Computed values

VAu4 in I4/m, tetragonal by PBEsol (remark: not the ground state) → density of states within about 0.2 eV of the Fermi level 1.005 states/eV per atom, spin polarisation near the Fermi level 69.53 %, largest spin moment on one atom 1.882 μB [observed: ordered moment 1 μB (for V, pulsed-field magnetization)]